Calculated properties

Compound	Symmetry	Case	Functional	Remark	Average volume per atom [Å^3/atom]	expt.
Ga5N2PAs2	R3m	-	GGA-PBEsol	-	17	-
ZrSnS4	C2/m	-	rev-vdW-DF2	-	23	-
SeO3	P-421c	at 6 GPa	rev-vdW-DF2	-	12	SeO3 (P-421c) at ambient pressure: volume = 15.32 Å³/atom (diffraction)
Zr4Ir2Co	R-3m	pressure: 16 GPa	GGA-PBEsol	-	17	-
In4Ga4SeSTe6	Pm	-	PET-MAD-S 1.6 (machine-learned potential)	-	26	-
Sc3TeS2	P-3m1	(0001)-plane biaxial strain: -2.25%	r2SCAN+D3(BJ)	-	22	-
cubic double perovskite Ba2FeMoO6	-	(110)-plane biaxial strain: -2.4%	MACE-MPA-0 (machine-learned potential)	-	13	unstrained Ba2FeMoO6 (Fm-3m): volume = 13.13 Å³/atom (diffraction)
Cr2SnC	R3m	-	HISS	doubtful	15	-
Ti3Ru	Fm-3m	pressure: 10 GPa	PET-OMat-S (machine-learned potential)	-	15	-
MgTe	F-43m	-	rev-vdW-DF2	-	34	MgTe (P63mc): volume = 32.42 Å³/atom (diffraction)
Hg2GeSiP4	I-4	-	SG4	-	21	-
ScC2	C2/m	-	PET-OMat-S (machine-learned potential)	-	12	-
In6AlAs2Bi5	Cm	-	SevenNet-0 (machine-learned potential)	-	36	-
In5GaAlN7	R3m	-	r²SCAN	-	12	-
C6H12N3OP	R3m	-	r2SCAN+D3(BJ)	-	8	volume = 7.89 Å³/atom (diffraction)
TaGeW2Si2	Amm2	pressure: 5 GPa	HSEsol	-	14	-
Fe3Co4	R3	-	MACE-MPA-0 (machine-learned potential)	-	12	-
CH4N2Se	P-421m	(001)-plane biaxial strain: +2%	rVV10	-	14	-
Cd3Zn3S2Se4	P3m1	-	PET-MAD-S 1.6 (machine-learned potential)	-	25	-
NbV3O10	P1	at 3 GPa	PET-MAD-S 1.6 (machine-learned potential)	-	12	-
Zn4STe3	R3m	-	GGA-PBEsol	-	26	-
Sn2S	P63/mmc	-	PET-MAD-S 1.6 (machine-learned potential)	-	25	-
C4H8N10O8	P-1	+0.8% biaxial strain in the (010) plane	r2SCAN+rVV10	-	9	unstrained C4H8N10O8 (P-1): volume = 9.79 Å³/atom (296 K, diffraction)
Li3VO4	I-42m	-	r²SCAN	-	11	Li3VO4 (Pmn21): volume = 10.65 Å³/atom (diffraction)